Relaxed structures from a DFT study of diamond (Fd-3m) with In on 3.12% of the C sites (5.5×10²¹ cm⁻³); periodic array of neutral dopants, at the undoped r2SCAN lattice

They can include metastable forms, forms that only their symmetry keeps from distorting, and reference structures, such as a clean host or a free molecule. Many lattices were held, and may come from another functional.

A doped cell (InC31, net moment 0.8 μB), relaxed in r2SCAN on the undoped crystal's lattice:
{"group": "I-43m", "cell": {"a": 7.119}, "sites": [["C", "6b", 0, 0, 0.5], ["C", "8c", 0.1539, 0.1539, 0.8461], ["C", "24g", 0.0047, 0.2557, 0.7443], ["C", "24g", 0.1205, 0.1205, 0.3764], ["In", "2a", 0, 0, 0]]}
